Calculated properties

Task: estimate the PBE result for KSnClI2 (P4/mmm) (at 4 GPa).
Answer: volume per atom 36.8 Å3/atom

Task: estimate the PET-OMat-S (machine-learned potential) result for Ge<sub>2</sub>N<sub>2</sub>O (Cmc2<sub>1</sub>, orthorhombic).
Answer: volume per atom 14.3 Å3/atom
In experiments on it, the volume is 13.68 Å³/atom (diffraction).

Task: estimate the GFN1-xTB (tight binding) result for cubic Ti<sub>2</sub>C (-2% (001) biaxial strain).
Answer: volume per atom 12.4 Å3/atom

Q: What does PBEsol give for HfZr6RuN8 (P2/m)?
A: The volume per atom is 11.5 Å3/atom.